* orthorhombic copper germanate, +1% biaxial strain parallel to (001), zero out-of-plane strain: r²SCAN+rVV10 (remark: not the ground state) largest spin moment on one atom 0.688 μB
* half-Heusler PdSbY: PBEsol on HSE06 bands+SOC electron mobility at 300 K (mean over directions) 117.6 cm²/(V s), electron mobility at 300 K (in the strained plane, on average) 117.6 cm²/(V s), electron mobility at 300 K (normal to the strained plane) 117.6 cm²/(V s), hole mobility at 300 K (mean over directions) 1269 cm²/(V s), hole mobility at 300 K (in the strained plane, on average) 1269 cm²/(V s), hole mobility at 300 K (normal to the strained plane) 1269 cm²/(V s)
* CsPbCO3F (P-6m2), +1.5% biaxial strain in the (0001) plane: GGA-PBEsol energy relative to the unstrained cell 1.909 meV/atom, mean in-plane stress, positive in tension 1.367 GPa
* AsBeK (P$\bar{6}$m2): HSE (remark: without LO-TO splitting) top optical phonon 555 cm⁻¹
* LuSbO4 (Cmmm): GGA-PBEsol (remark: without LO-TO splitting) top optical phonon 745 cm⁻¹
* Na$_2$RbS$_6$Sc$_3$ (Cm): GGA-PBEsol elastic Debye temperature 361.0 K
* Bi$_6$Ca$_3$HfZr$_2$ (C2/m): r²SCAN energy of formation -0.70 eV per atom
* Al$_4$CuSi (I4$_1$/amd): LAK density of states within about 0.4 eV of the Fermi level 0.278 states/eV per atom
* indium niobate (InNbO$_4$) (Pnc2): r²SCAN (remark: without LO-TO splitting) top optical phonon 837 cm⁻¹ [expt.: InNbO4 (P2/c): highest zone-centre phonon 817 cm⁻¹ (powder, Raman spectroscopy)]
* CaSi$_2$Zn$_2$ (I4/mmm): GGA-PBEsol (remark: doubtful: it relaxed to a cell whose proportions differ from the given one's by over 8%) computed band gap 0.00 eV
* C5N4 (R3c), at 2 GPa: MACE-MPA-0+D3(BJ) (machine-learned potential) volume 12.8 Å³ per atom
* Cd$_3$Se$_4$TeZn$_2$ (Cm), at 6 GPa: GGA-PBEsol lowest optical phonon at the zone centre (negative if imaginary) 23.37 cm⁻¹
* strontium plumbate (SrPbO$_3$) (C2/m): GGA-PBEsol volume 16.3 Å³ per atom [expt.: SrPbO3 (Pnma): volume 14.54 Å³/atom (diffraction)]
* GeClBr (C2/m): LDA lowest optical phonon at the zone centre (negative if imaginary) 60.16 cm⁻¹
* BaFTe$_2$Y (P4/mmm): GGA-PBEsol volume 30.8 Å³ per atom
* RhSc$_5$ (C2/m): GGA-PBEsol (remark: without LO-TO splitting) top optical phonon 255 cm⁻¹